Computed values

Measurements on CuO (C2/c) at ambient pressure find a density of 6.515 g/cm³ (single crystal, X-ray density, X-ray diffraction). We ran DFT-PBE on CuO in P42/mmc (at 2 GPa) and found that its cell length a is 2.928 Å, its cell length c is 5.156 Å, its ρ is 5.978 g/cc, its mean nearest-neighbor separation is 1.950 Å, its shortest bond length from Cu to its first coordination sphere is 1.950 Å and its longest Cu–X distance (X = first-shell neighbor) is 1.950 Å.
We ran DFT-PBEsol on Cr2 Mo5 in Fmmm, No. 69 ((001)-plane biaxial strain: +1%) and found that its cell length a is 3.103 Å, its unit-cell parameter b is 4.394 Å, its cell length c is 29.59 Å, its ρ is 9.611 g/cc, its mean nearest-neighbor separation is 2.588 Å and its shortest bond length from Cr to its first coordination sphere is 2.545 Å.
When TiCoNi2Si4 in Pm is calculated with DFT-PBEsol, the cell length a is 5.630 Å, the unit-cell parameter b is 2.862 Å, the cell length c is 6.214 Å, the ρ is 5.581 g/cc, the mean nearest-neighbor separation is 2.337 Å and the β (conventional cell) is 90.72 degrees.
When Cs2 F12 Hf1 Ni3 in R-3m, No. 166 is calculated with PBE+U, the cell length a is 7.439 Å and the cell length c is 19.12 Å.
When Mg1 O3 Sn1 in R3m, No. 160 ((0001)-plane biaxial strain: +2%) is calculated with rev-vdW-DF2, the cell length a is 3.333 Å, the cell length c is 22.06 Å, the ρ is 4.484 g/cc, the mean nearest-neighbor separation is 2.059 Å, the shortest bond length from O to its first coordination sphere is 1.924 Å and the longest O–X distance (X = first-shell neighbor) is 2.159 Å.
We ran DFT-PBEsol on As3 Ga1 In2 in I-4m2, No. 119 ((001)-plane biaxial strain: +1.5%) and found that its cell length a is 4.267 Å, its cell length c is 17.59 Å, its ρ is 5.435 g/cc, its mean nearest-neighbor separation is 2.568 Å, its shortest bond length from As to its first coordination sphere is 2.508 Å and its longest As–X distance (X = first-shell neighbor) is 2.634 Å.
We ran DFT-PBE on Mn1 Sn3 Te4 in Pm-3m, No. 221 and found that its cell length a is 6.273 Å, its ρ is 6.199 g/cc and its mean nearest-neighbor separation is 3.137 Å.
When Ge6 Ni12 Pd9 Pr2 in Fm-3m, No. 225 is calculated with DFT-PBE, the cell length a is 12.02 Å.
We ran DFT-PBE on C2 Hf1 N6 Nb7 in Pmm2, No. 25 (under an applied pressure of 15 GPa) and found that its cell length a is 4.361 Å, its unit-cell parameter b is 4.365 Å, its cell length c is 8.864 Å, its ρ is 9.220 g/cc, its mean nearest-neighbor separation is 2.182 Å and its shortest bond length from Hf to its first coordination sphere is 2.182 Å.
We ran DFT-r2SCAN on O8 Si3 Zr1 in Fmm2, No. 42 and found that its cell length a is 5.447 Å, its unit-cell parameter b is 12.93 Å, its cell length c is 13.95 Å, its ρ is 2.052 g/cc and its mean nearest-neighbor separation is 1.638 Å.
We ran DFT-PBEsol on Ir1 Ru1 in P4/mmm, No. 123 and found that its cell length a is 2.684 Å, its cell length c is 3.803 Å, its ρ is 17.78 g/cc, its mean nearest-neighbor separation is 2.684 Å, its shortest bond length from Ru to its first coordination sphere is 2.684 Å and its longest Ru–X distance (X = first-shell neighbor) is 2.687 Å.
When CdAl2SnO6 in P-3m1 is calculated with r2SCAN+D3(BJ), the cell length a is 3.155 Å, the cell length c is 13.37 Å, the ρ is 5.492 g/cc, the mean nearest-neighbor separation is 1.905 Å, the shortest bond length from Al to its first coordination sphere is 1.695 Å and the longest Al–X distance (X = first-shell neighbor) is 1.885 Å.
As measured, Cd3 O10 Se3 (P21) has a = 8.303, b = 5.338, c = 10.848 Å (diffraction, on the paper's own axes). We ran DFT-PBEsol on Cd3 O10 Se3 in P21, No. 4 ((010)-plane biaxial strain: -3%) and found that its cell length a is 8.140 Å, its unit-cell parameter b is 5.501 Å, its cell length c is 10.42 Å, its ρ is 5.517 g/cc, its mean nearest-neighbor separation is 1.797 Å and its shortest bond length from O to its first coordination sphere is 1.654 Å.
When Cu4BN2Cl in P4/mmm is calculated with DFT-PBEsol, the cell length a is 3.925 Å, the cell length c is 6.140 Å, the ρ is 5.765 g/cc and the mean nearest-neighbor separation is 1.864 Å.
When ordered WS0.75SeTe0.25 in P3m1, No. 156 is calculated with r2SCAN+D3(BJ), the cell length a is 3.274 Å, the cell length c is 25.96 Å, the ρ is 8.787 g/cc, the mean nearest-neighbor separation is 2.498 Å, the shortest bond length from Se to its first coordination sphere is 2.518 Å and the longest Se–X distance (X = first-shell neighbor) is 2.532 Å.
Experimentally, Cu1 Ga1 O2 (R-3m) at ambient pressure has a density of 6.034 g/cm³ (X-ray). When Cu1 Ga1 O2 in Cmc21, No. 36 (under an applied pressure of 7.5 GPa) is calculated with DFT-PBEsol, the cell length a is 3.095 Å, the unit-cell parameter b is 5.853 Å, the cell length c is 9.522 Å, the ρ is 6.364 g/cc, the mean nearest-neighbor separation is 1.856 Å and the shortest bond length from O to its first coordination sphere is 1.818 Å.
We ran PBE+U on K1 Mn1 O4 V1 in Pnma, No. 62 and found that its cell length a is 9.748 Å, its unit-cell parameter b is 7.402 Å and its cell length c is 5.636 Å.
Measurements on Zr0.5Ti0.5O2 (orthorhombic, Pbcn) find a density of 5.15 g/cm³ (theoretical density from unit cell). When ordered Zr0.5Ti0.5O2 in Cmmm, No. 65 is calculated with DFT-PBEsol, the cell length a is 6.632 Å, the unit-cell parameter b is 6.699 Å, the cell length c is 3.103 Å, the ρ is 4.892 g/cc, the mean nearest-neighbor separation is 1.983 Å and the shortest bond length from Zr to its first coordination sphere is 2.067 Å.
When YZn (Pm-3m) at ambient pressure is measured, a = 3.577 Å. When B2 YZn (under an applied pressure of 2 GPa) is calculated with DFT-PBE, the cell length a is 3.541 Å, the ρ is 5.768 g/cc, the mean nearest-neighbor separation is 3.067 Å, the shortest bond length from Zn to its first coordination sphere is 3.067 Å, the longest Zn–X distance (X = first-shell neighbor) is 3.067 Å and the volumetric strain is -3.039 %.
We ran DFT-PBE on Hf2VSb3 in Cmcm and found that its cell length a is 3.820 Å, its unit-cell parameter b is 10.04 Å and its cell length c is 13.43 Å.
We ran DFT-PBEsol on ordered SnGe1.5Si0.5N4 in C2/m, No. 12 and found that its cell length a is 10.30 Å, its unit-cell parameter b is 5.999 Å, its cell length c is 5.956 Å, its ρ is 6.571 g/cc, its mean nearest-neighbor separation is 1.946 Å and its β (conventional cell) is 125.1 degrees.
We ran PBE+D3(BJ) on V2Sn3S8Se2 in P3m1 (+3% biaxial strain in the (0001) plane) and found that its cell length a is 3.664 Å, its cell length c is 27.48 Å, its ρ is 4.535 g/cc, its mean nearest-neighbor separation is 2.541 Å, its shortest bond length from Sn to its first coordination sphere is 2.579 Å and its longest Sn–X distance (X = first-shell neighbor) is 2.682 Å.
As measured, unstrained CrO2 (P42/mnm) has a density of 4.9 g/cm³. As measured, unstrained CrO2 (tetragonal, P42/mnm) has a = 4.41, c = 2.91 Å. When rutile-type CrO2 (under uniaxial strain of +1.5% in the [001] direction) is calculated with DFT-PBEsol, the cell length a is 4.375 Å, the cell length c is 2.933 Å, the ρ is 4.969 g/cc, the mean nearest-neighbor separation is 1.880 Å, the shortest bond length from O to its first coordination sphere is 1.880 Å and the longest O–X distance (X = first-shell neighbor) is 1.904 Å.
We ran DFT-PBE on ordered W0.5Mo0.5N in Pmm2, No. 25 ((010)-plane biaxial strain: -2%) and found that its cell length a is 2.814 Å, its unit-cell parameter b is 2.919 Å, its cell length c is 4.880 Å, its ρ is 12.75 g/cc, its mean nearest-neighbor separation is 2.169 Å and its shortest bond length from Mo to its first coordination sphere is 2.181 Å.
When ordered W0.25Mo0.75Te2 in Pm, No. 6 ((001)-plane biaxial strain: -1.5%) is calculated with PBE+D3(BJ), the cell length a is 6.215 Å, the unit-cell parameter b is 3.416 Å, the cell length c is 13.55 Å, the ρ is 8.636 g/cc, the mean nearest-neighbor separation is 2.723 Å and the shortest bond length from Mo to its first coordination sphere is 2.691 Å.
When Ca1 Mo1 O6 Sr2 in Fm-3m, No. 225 (under an applied pressure of 2 GPa) is calculated with DFT-PBEsol, the cell length a is 8.167 Å, the ρ is 4.966 g/cc and the mean nearest-neighbor separation is 2.126 Å.
In the lab, Ge2 N2 O1 (Cmc21) shows a = 9.312, b = 5.755, c = 5.105 Å (diffraction, on the paper's own axes). We ran DFT-PBE on Ge2 N2 O1 in Cmc21, No. 36 ((100)-plane biaxial strain: +2.4%) and found that its cell length a is 9.360 Å, its unit-cell parameter b is 5.990 Å, its cell length c is 5.318 Å, its ρ is 4.217 g/cc, its mean nearest-neighbor separation is 1.823 Å and its shortest bond length from O to its first coordination sphere is 1.793 Å.
When Mn2FeNi in P4/mmm (-0.75% uniaxial strain along [110]) is calculated with DFT-PBE, the cell length a is 2.864 Å, the cell length c is 11.49 Å, the ρ is 7.910 g/cc, the mean nearest-neighbor separation is 2.466 Å, the shortest bond length from Ni to its first coordination sphere is 2.503 Å and the longest Ni–X distance (X = first-shell neighbor) is 2.517 Å.
When Al1 In1 S3 in Cm, No. 8 (under uniaxial strain of -1% in the [010] direction) is calculated with PBE+D3(BJ), the cell length a is 6.313 Å, the unit-cell parameter b is 3.638 Å, the cell length c is 8.952 Å, the ρ is 3.844 g/cc, the mean nearest-neighbor separation is 2.394 Å and the shortest bond length from In to its first coordination sphere is 2.460 Å.
In the lab, In1 Te1 (Fm-3m) at ambient pressure shows a = 6.177 Å (298 K). In the lab, In1 Te1 (I4/mcm) at ambient pressure shows a density of 6.29 g/cm³ (298 K). When In1 Te1 in Fm-3m, No. 225 (under an applied pressure of 1.5 GPa) is calculated with DFT-PBE, the cell length a is 6.214 Å, the ρ is 6.709 g/cc, the mean nearest-neighbor separation is 3.107 Å, the shortest bond length from Te to its first coordination sphere is 3.107 Å, the longest Te–X distance (X = first-shell neighbor) is 3.107 Å and the volumetric strain is -3.417 %.
When Co1 Hf1 Ni1 Si2 in I-4m2, No. 119 ((001)-plane biaxial strain: -2.4%) is calculated with DFT-PBEsol, the cell length a is 3.602 Å, the cell length c is 9.904 Å, the ρ is 9.104 g/cc, the mean nearest-neighbor separation is 2.347 Å, the shortest bond length from Co to its first coordination sphere is 2.235 Å and the longest Co–X distance (X = first-shell neighbor) is 2.235 Å.
We ran DFT-PBEsol on Ag1 Co2 Ni1 in Pmm2, No. 25 and found that its cell length a is 2.570 Å, its unit-cell parameter b is 4.183 Å, its cell length c is 4.478 Å, its ρ is 9.808 g/cc and its mean nearest-neighbor separation is 2.470 Å.